Crystal	Space group	System	Functional	V/N [Å^3/atom]	measured
zinc blende Si₀.₅Ge₀.₅	-	-2.4% [001] uniaxial strain	GFN1-xTB (tight binding)	23.0	-
Al₆MnSr	P4/mmm	-	MACE-MPA-0 (machine-learned potential)	20.0	-
C₁₀H₈N₂S	P-1	at a pressure of 4.5 GPa	DFT (LDA)	7.9	C10H8N2S (P-1) at ambient pressure: volume = 10.49 Å³/atom (120 K, diffraction)
W₈NbZr₂	C2/m	at a pressure of 6 GPa	optPBE-vdW	16.8	-